First-principles data

DFT (PBE) predicts that Cu3 Ga1(0001) surface [P63/mmc, No. 194] (8.5-Å-thick slab) has a work function of 4.7 eV. DFT (PBEsol) gives a two-dimensional (2D) nanosheet of Hf1 S2 Te2 Zr1 a work function of 5.1 eV. DFT (PBEsol) gives Ag2 Ru1(111) surface [Fm-3m, No. 225] (7.2-Å-thick slab) a work function of 4.9 eV. DFT (PBEsol) gives a (10-10)-cut slab of Ba1 Mg2 (roughly 11 Å in thickness, outermost Mg sites occupied by Cd) a work function of 2.4 eV. DFT (PBE) gives a (001)-cut slab of NiGe (nickel monogermanide) (with a thickness of about 9 Å) a work function of 4.5 eV. DFT (PBE) predicts that the (11-20) surface of CoNi2Si6 [P-3m1] (3.8 Å film) has a work function of 4.6 eV. DFT (PBE) gives Ag2 In1(11-20) surface [R3m, No. 160] (6.1-Å-thick slab) a work function of 4.1 eV. DFT (PBE) predicts that a two-dimensional (2D) nanosheet of Nb1 Se4 W1 [C2/m, No. 12] (thickness of 2 layers) has a work function of 5.4 eV. DFT (PBEsol) predicts that the (11-20) facet of SiC (carborundum) [P3m1, No. 156] (6.2-Å-thick slab) (remark: doubtful) has a work function of 4.8 eV. In experiments on SiC (4H, P63mc), the work function is 4.5 eV. DFT (PBEsol) gives the (110) facet of Pd (palladium) (16.4-Å-thick slab) a work function of 5.0 eV. As measured, it has a work function of 5.2 eV ((110) face). r2SCAN meta-GGA gives MnP-type palladium monogermanide(001) surface (9.5-Å-thick slab) a work function of 4.6 eV. r2SCAN meta-GGA predicts that a (10-11) film of Ti2O (about 11 Å thick, with Ag for the outermost Ti) has a work function of 4.3 eV. PBE+D3 predicts that the (100) surface of CaCO [I4mm] (3.6 Å film) has a work function of 3.0 eV. r2SCAN meta-GGA gives Al3 Ru2(001) surface [I4/mmm, No. 139] (7.1-Å-thick slab) (remark: doubtful: the k-mesh, or the interpolation on it, may be too coarse) a work function of 3.4 eV. PBE+D2 predicts that L12 LiAl3(111) surface (11.6-Å-thick slab) has a work function of 4.0 eV. PBE+D3(BJ) gives a two-dimensional (2D) nanosheet of Hf1 Se1 Te1 [P3m1, No. 156] (thickness of 4 layers) (remark: doubtful) a work function of 4.9 eV.